Crystal  Symmetry  System  Theory  Remark  Result  observed
wurtzite aluminium nitride  -  uniaxial strain ∥ [0001]: +1%  PET-OMat-S (machine-learned potential)  without LO-TO splitting  highest optical phonon frequency at Γ 699 cm⁻¹  AlN (F-43m): highest zone-centre phonon = 646 cm⁻¹ (film, infrared spectroscopic ellipsometry)
RbBr2  I4/mmm  -  B1WC  -  average volume per atom 40.8 Å3/atom  -
ZnMoN2  P63/mmc  -  DFT-HSE06  -  min. optical phonon freq. at Γ (imag. as negative) 75.58 cm⁻¹  -
Sc2CuRh3Si4  C222  -  PET-OMat-S (machine-learned potential)  -  bulk modulus B 149 GPa  -
Ga4Te5Se  Cm  -  vdW-DF2  -  average volume per atom 35.3 Å3/atom  -
Sr2SnS4  Ama2  -  BEEF-vdW  -  average volume per atom 28.3 Å3/atom  volume = 26.61 Å³/atom (diffraction)
In4AlP3Sb2  Imm2  -  DFT-PBEsol  without LO-TO splitting  highest optical phonon frequency at Γ 356 cm⁻¹  -
LuSc3B8  P6/mmm  -  DFT-HSE06  -  elastic stiffness constant C33 405.0 GPa; elastic stiffness constant C44 192.0 GPa; alloy formation enthalpy from the P6/mmm parent compounds ScB2 and LuB2 8.879 meV/atom; isotropic Poisson ratio (VRH) 0.111; longitudinal sound velocity v_l (polycrystalline) 9.390 km s⁻¹; polycrystalline transverse sound velocity 6.213 km s⁻¹  -
HfRu2In  Fm-3m  -  DFT (LDA)  -  E_form -0.41 eV per atom  -
Ru5Al2  R-3m  -  DFT-PBEsol  -  elastic stiffness constant C44 54.90 GPa; maximum local spin moment 1.055 Bohr magnetons  -
LaScSe2  P4/mmm  cell parameters taken from YScSe2  DFT-r2SCAN  -  average distance from each atom to its closest neighbor 2.815 Å; average distance from the La site to its 6 nearest neighbors 2.816 Å  -
CuTl2PS2  I-4m2  on the lattice of CuIn2PS2  DFT-r2SCAN  -  theoretical E_g 0.00 eV  -